| Crystal | Symmetry | Method | Average volume per atom [Å^3/atom] | expt. |
|---|---|---|---|---|
| In4Se3 | Pnnm | r2SCANh | 28.7 | - |
| brucite Mg(OH)2 | P-3m1 | B3LYP | 8.6 | volume = 8.20 Å³/atom (diffraction) |